First-principles data

Crystal; Symmetry; Functional; Calculated band gap [eV]; measured
LuZnPO; R-3m; HSE; 1.80; -
BaCaSiO4; P3m1; HSE; 6.01; -
tetragonal BaLuMgO5B; P4bm, #100; r²SCAN; 4.45; -
tetragonal AlCaBaF7; P-42_1m, #113; HSE; 7.91; -
tetragonal Ra4Sb2O; I4mm, #107; HSE; 1.21; -
LiNbO3-type ScFeO3; -; r2SCAN+U; 2.97; -
tetragonal SrZnC2O6; P-4n2, #118; DD-r2SCANH with spin-orbit coupling; 7.95; -
BaFe2As2; I4/mmm; r²SCAN; 0.00; BaFe2As2 (phase not stated): band gap 0 eV (a metal, no gap)
hexagonal Sc2NBr; P6_3/mmc, #194; r²SCAN; 0.00; -
wurtzite lithium bromide; P6_3mc, #186; HSE; 6.15; LiBr (NaCl structure, Fm-3m): band gap 7.95 eV
K6AlMoO4F7; P3m1; r²SCAN; 5.31; -
zabuyelite (lithium carbonate); C2/c, #15; HSE; 7.20; optical gap 7.5 eV (roughly, between 7.1 and 7.6 eV by the onset's assumed shape, at 295 K, by reflection electron energy loss spectroscopy)
rutile FeF2; P42/mnm; r2SCAN+U; 2.93; -
YAlO3; Pnma; HSE; 7.36; -
rhombohedral MoCrO3; R-3, #148; HSE; 2.55; -
tetragonal SrCsAs; P4/nmm, #129; r²SCAN; 1.46; -